According to MACE-MPA-0 (machine-learned potential), Pd7Li in Fm-3m, cubic (lattice fixed to that of Pd7Ni) has a lowest optical phonon at the zone centre (negative if imaginary) of 76.70 cm⁻¹.

According to PBEsol, Hf2Ge in I4/mcm, tetragonal (+0.5% axial strain in the [110] direction) has a lowest optical phonon at the zone centre (negative if imaginary) of 93.62 cm⁻¹.

At the r2SCAN level, LaHgO6I in P312, trigonal shows a density of 6.931 g/cm³, a mean distance to the nearest neighbour of 2.002 Å, a lattice constant a of 5.596 Å, a lattice constant c of 4.969 Å and a mean distance from the La site to its 6 nearest neighbours of 2.453 Å.

According to r2SCAN, IrB in P-6m2, hexagonal has a resistivity times mean free path, ρλ (in the basal plane) of 8.902 10⁻¹⁶ Ω m², a resistivity times mean free path, ρλ (along c) of 22.07 10⁻¹⁶ Ω m² and an energy relative to the P4/nmm structure of -1.33 meV/atom.

At the r2SCAN level, CsNO3 in Pmmn (+2% biaxial strain in the (100) plane, other dimensions held) (remark: without LO-TO splitting) shows a highest zone-center phonon frequency of 1407 cm⁻¹.

According to HSE06, GeS2 in Pna2_1, orthorhombic has a computed smallest direct gap of 3.554 eV.

According to r2SCAN, HfPt3 in Pm-3m, cubic (lattice fixed to that of TiPt3) has a mean distance to the nearest neighbour of 2.772 Å and a mean distance from the Hf site to its 12 nearest neighbours of 2.772 Å.

According to r²SCAN+D3(BJ), ScZrCuZn in P4mm has a density of states within about 0.2 eV of the Fermi level of 0.665 states/eV per atom, a mean Fermi velocity of 3.232 10⁵ m/s, a spin polarisation near the Fermi level of -3.54 % and a largest spin moment on one atom of 0.591 μB.

According to PET-OMat-S (machine-learned potential), Ti3Cu2Al3 in P3m1, trigonal has a shear modulus (Hill average) of 44.29 GPa, a Young's modulus (Hill average) of 115.5 GPa, an elastic constant C11 of 152.2 GPa, an elastic constant C12 of 80.48 GPa, an elastic constant C13 of 49.09 GPa and an elastic constant C33 of 222.1 GPa.

According to PET-OMAD-S (machine-learned potential), Mg2PbS3 in P-3m1, trigonal (+2% equibiaxial strain in (0001)) has an energy relative to the unstrained cell of 6.070 meV/atom and a mean in-plane stress, positive in tension of 2.326 GPa.

At the CHGNet 0.3.0 (machine-learned potential) level, zinc-blende InP in F-43m, cubic (+1% equibiaxial strain in (110)) shows a volume of 26.6 Å³ per atom. In the lab, unstrained InP (F-43m) shows a volume of 25.03 Å³/atom (diffraction).

According to r2SCAN, Cu4SSeTe2 in P3m1 has a density of states within about 0.2 eV of the Fermi level of 0.720 states/eV per atom.

At the r2SCAN level, NaLaSn2O6 in R3, rhombohedral (lattice fixed to that of NaLaTi2O6) shows a computed smallest direct gap of 4.343 eV.

At the r2SCAN level, Na3MoO3F3 in R3, rhombohedral (-3% equibiaxial strain in (0001)) shows an energy relative to the unstrained cell of 8.031 meV/atom and a mean in-plane stress, positive in tension of -3.342 GPa.

At the MACE-MPA-0 (machine-learned potential) level, YInSe3 in Pnma, orthorhombic (remark: without LO-TO splitting) shows a highest zone-center phonon frequency of 186 cm⁻¹.

At the PET-OMAD-S (machine-learned potential) level, InGa5BSb7 in R3m, rhombohedral shows an elastic constant C44 of 21.27 GPa, a Poisson's ratio (Hill average) of 0.289, a Vickers hardness (empirical estimate) of 3.744 GPa, a longitudinal speed of sound in a polycrystal of 3.838 km/s, a transverse speed of sound in a polycrystal of 2.089 km/s and an elastic Debye temperature of 229.3 K.

At the EAM (force field) level, MoSi2-type Ti2Pd (-1.5% axial strain in the [100] direction) shows a volume of 17.2 Å³ per atom. In the lab, unstrained Ti2Pd (I4/mmm) shows a volume of 16.00 Å³/atom (diffraction).

According to HSE03, LiCa2Mg3Au6 in Cmmm, orthorhombic has a computed band gap of 0.00 eV.

At the AM05 level, Mg3Hg3Se4Te2 in P3m1, trigonal (remark: doubtful: it includes the strain energy of another functional's geometry) shows a formation energy of -0.64 eV per atom.

At the r²SCAN+D3(BJ) level, Cd2HgSeTe2 in P1, triclinic shows a volume of 32.5 Å³ per atom.

At the HSE06 level, CsKBi2O4 in C2, monoclinic shows a computed band gap of 3.19 eV.

At the DD-RSH-CAM level, NaAuF4 in I4/mcm shows a computed smallest direct gap of 8.422 eV.

At the HSEsol level, CaCu2SiSe4 in I-42m, tetragonal shows an elastic Debye temperature of 200.2 K.

At the HSEsol level, Ti3Fe2Zn in P4/mmm, tetragonal shows a bulk modulus of 189 GPa.

According to TPSSh, Sr2TlTaO6 in C2/m has a computed band gap of 3.15 eV.

According to PBEsol, Rb2PbBrI3 in Immm, orthorhombic has a computed band gap of 1.75 eV.

According to r²SCAN+D3(BJ), Sb2SO6 in C2/c, monoclinic (remark: doubtful) has a hole mass (harmonic mean over directions) of 1.180 m_e.

At the r2SCAN level, Al6C3TeS2 in C2, monoclinic shows a highest zone-centre vibration of the computed cell of 699.1 cm⁻¹ and an energy of mixing from Al2CS and Al2CTe in the P-4m2 structure of 32.99 meV/atom.

According to r²SCAN+D3(BJ), Zr3S2Se4 in R3 has a lattice constant a of 6.489 Å, a lattice constant c of 18.25 Å, a density of 4.893 g/cm³, a mean distance to the nearest neighbour of 2.617 Å, a shortest distance from Se to its first shell of neighbours of 2.687 Å and a longest distance from Se to its first shell of neighbours of 2.696 Å.

At the HSE06 level, ZnLaScCd in F-43m shows a volume of 25.0 Å³ per atom.

According to r2SCAN, MgLaSn in I4/mmm has a formation energy of -0.72 eV per atom.

According to PET-OMat-S (machine-learned potential), CaMg3La2 in P4/mmm, tetragonal has a highest zone-centre vibration of the computed cell of 198.4 cm⁻¹.